First-principles data

Q: What does HSE12 give for Al2InN3 (P-3m1) (+1.6% uniaxial strain along [11-20])?
A: The calculated smallest direct gap is 4.478 eV.

Q: What does evGW0@r²SCAN give for Ga2SeTe2 (Cc) (-1% biaxial strain in the (010) plane)?
A: The calculated smallest direct gap is 2.229 eV.
Measurements on unstrained Ga2SeTe2 (defect zincblende, vacancies without long-range order, F-43m) find a band gap of 1.27 eV (optical transmission and reflectance).

Task: estimate the DFT-HSE06 result for H6KLuRu (F-43m).
Answer: calculated smallest direct gap 3.820 eV

Q: What does DFT-HSE06 give for BaCu2GeS3Se (P1) (+2% biaxial strain in the (100) plane)?
A: The calculated smallest direct gap is 2.038 eV.

Task: estimate the PBE0 result for Cs2Pd2PtSe4 (Fmmm) (+1.5% biaxial strain in the (010) plane).
Answer: calculated smallest direct gap 2.812 eV

Q: What does DD-r²SCANH give for O6PbSc2Ti (R3)?
A: The calculated smallest direct gap is 4.447 eV.

Task: estimate the B3LYP result for BaLa2ZnS5 (I4/mcm).
Answer: calculated smallest direct gap 2.833 eV

Task: estimate the evGW0@PBEsol result for AlPSi (P3m1) (-4.5% uniaxial strain along [0001], other dimensions held).
Answer: calculated smallest direct gap 2.237 eV

Q: What does r²SCAN+D3(BJ) give for Mg2Al2S3Te2 (P-3m1) (at 4.5 GPa)?
A: The calculated smallest direct gap is 3.253 eV.

Q: What does DFT-PBEsol give for Ge3P4 (P-43m)?
A: The calculated smallest direct gap is 0.279 eV.

Q: What does DFT-PBEsol give for AgAl2NaS4 (I-4) (-2% biaxial strain in the (001) plane)?
A: The calculated smallest direct gap is 2.571 eV.

Q: What does RS-DDH give for rock-salt MgSe (Fm-3m) (-3% uniaxial strain along [111])?
A: The calculated smallest direct gap is 3.466 eV.
Experimentally, unstrained MgSe (zincblende, F-43m) has a band gap of 4.0 eV.